At the MACE-MPA-0+D3(BJ) (machine-learned potential) level, rhombohedral AlGdO3 in R-3c (+2% uniaxial strain parallel to [1-100]) shows an atomic volume of 10 Å^3/atom. As measured, unstrained AlGdO3 (Pnma) has a volume of 10.38 Å³/atom (295 K, diffraction).

At the PBE0 level, orthorhombic AlGaIn2As4 in Fmm2 shows a theoretical minimum direct band gap of 1.561 eV.

At the SCAN level, trigonal Re2Sn2S7Se in P3m1 shows a theoretical E_gap of 0.0 eV.

At the SevenNet-0 (machine-learned potential) level, FeZrO3 in R3c shows a B0 of 136 GPa.

According to GGA-PBEsol, rhombohedral AlGa2In2As5 in R3m (R3m ordering, 29% unlike pairs) has a configurational energy relative to the ordered R3m structure containing 43% unlike pairs of -1.537 meV atom⁻¹.

According to PET-MAD-S 1.6 (machine-learned potential), monoclinic Pb2SeTe in Pm (biaxial ε∥ = -1.5%, (010) plane) has an atomic volume of 32 Å^3/atom.

At the HSE06@PBE level, tetragonal WO3 in P4/ncc shows a theoretical E_gap of 2.4 eV. In the lab, WO3 (γ, monoclinic I) shows a band gap of 2.6 eV (298 K).

According to PET-OMat-S (machine-learned potential), orthorhombic NiFe3B2 in Cmcm has a B0 of 231 GPa.

According to MACE-MPA-0 (machine-learned potential), tetragonal CoFeMn2 in P4/mmm (+1% uniaxial strain parallel to [001]) has an atomic volume of 12 Å^3/atom.

According to DFT-LDA, monoclinic BiK2SbTe4 in C2/m (remark: doubtful: it includes the strain energy of another functional's geometry) has a heat of formation of -0.6 eV atom⁻¹.

At the HSE06@PBE level, monoclinic Zn3MgS4 in Pm (+2.4% uniaxial strain parallel to [010]) shows a theoretical E_gap of 3.5 eV. As measured, Zn0.75Mg0.25S (alloy, P63mc) has a band gap of 3.95 eV (film, 300 K, optical transmission).

According to WC, orthorhombic Pb2AlPd3Br2 in Imm2 (P = 4.5 GPa) has a density of states within about 0.2 eV of the Fermi energy of 0.351 states/eV per atom.

At the EAM (force field) level, rhombohedral Cu5Mo in R-3c shows an atomic volume of 13 Å^3/atom.

At the AM05 level, trigonal ZrHfN2 in P3m1 (remark: doubtful: it includes the strain energy of another functional's geometry) shows a heat of formation of -1.9 eV atom⁻¹.

According to r²SCAN, rock-salt ScS in Fm-3m (+3% biaxial strain in the (111) plane) has a density of states within about 0.2 eV of the Fermi energy of 0.519 states/eV per atom, a Fermi velocity averaged over the Fermi surface of 7.198 10⁵ m/s, an E(ε) − E(0) of 14.57 meV atom⁻¹ and a mean biaxial stress (tension positive) of 4.513 GPa.

According to GGA-PBEsol, tetragonal Sn3Sr2BaO9 in P4/mmm (biaxial ε∥ = -1.5%, (001) plane) has a strain perpendicular to the (001) plane of 0.871 %.

According to GGA-PBE, ZrSi4C4Sn in Imm2 has a heat of formation of 0.1 eV atom⁻¹.

According to r²SCAN, TiGeO4 in P-421m (on the lattice of HfGeO4) has an orientationally averaged effective hole mass (harmonic average) of 1.749 m₀.

At the GGA-PBEsol level, orthorhombic IrTiO4 in Cmmm shows a distance from titanium to the furthest atom in its first coordination sphere of 1.973 angstrom.

According to GGA-PBE, AgCuCl2 in P3m1 (+3.6% biaxial strain in the (0001) plane, other dimensions held) (remark: doubtful: the gap is so narrow that the bands may be inverted) has a CBM effective mass of 0.21 m₀.

At the GGA-PBE level, LiTaO3 in P4/mbm shows a ρ of 6.742 g/cm³, a mean distance to the closest neighbouring atom of 2.068 angstrom, a length of lattice vector a of 5.427 angstrom, a c lattice constant of 3.945 angstrom and a minimum distance from Ta to any other atom of 1.972 angstrom. When LiTaO3 (trigonal (3m), R3c) is measured, the density is 7.46 g/cm³ (single crystal).

According to revPBE, trigonal C7Sn in P3m1 (remark: doubtful: it includes the strain energy of another functional's geometry) has a heat of formation of 0.9 eV atom⁻¹.

According to GGA-PBEsol, cubic Al2CoRu in Fm-3m has a B0 of 206 GPa.

At the PET-OMat-S (machine-learned potential) level, tetragonal BiSn in I-4m2 (biaxial ε∥ = +1.2%, (100) plane) shows a lowest zone-center optical phonon frequency (negative if imaginary) of 40.58 cm-1.

According to r²SCAN, cubic Co4AlLiSe8 in F-43m (remark: without LO-TO splitting) has a highest-frequency Γ mode without LO–TO splitting of 371 cm-1.

At the GGA-PBEsol level, trigonal ZnMnS2 in P-3m1 (remark: not the ground state) shows a ρ of 4.726 g/cm³, a mean distance to the closest neighbouring atom of 2.525 angstrom, a length of lattice vector a of 3.567 angstrom, a c lattice constant of 5.882 angstrom and a mean bond length between the S site and its 6 nearest neighbours of 2.530 angstrom.

At the GGA-PBEsol level, rhombohedral Al7P3As2Sb2 in R3m (remark: doubtful: the gap is so narrow that the bands may be inverted) shows a CBM effective mass of 0.34 m₀.

According to r²SCAN, cubic C in Fd-3m (biaxial ε∥ = +1%, (001) plane) (remark: without LO-TO splitting) has a highest-frequency Γ mode without LO–TO splitting of 1307 cm-1. In the lab, unstrained C (diamond, Fd-3m) shows a highest zone-centre phonon of 1332.3 cm⁻¹ (triply degenerate, only first-order mode, Raman).

At the vdW-DF2 level, monoclinic Mo4S5Se3 in Cm (-3.6% biaxial (100) strain at constant perpendicular cell length) shows an orientationally averaged effective hole mass (harmonic average) of 1.155 m₀, an E(ε) − E(0) of 37.58 meV atom⁻¹ and a mean biaxial stress (tension positive) of -8.323 GPa.

According to r²SCAN, monoclinic Mo4Ti4C5 in Cm (biaxial ε∥ = +2%, (010) plane) has a theoretical E_gap of 0.0 eV.

At the MEAM (force field) level, MnFeNi2 in Pmmm (+1% biaxial strain in the (100) plane) shows an atomic volume of 12 Å^3/atom.

At the PBE+D3 level, BiAsPI in P3m1 (at 0.5 GPa) shows a theoretical E_gap of 0.0 eV.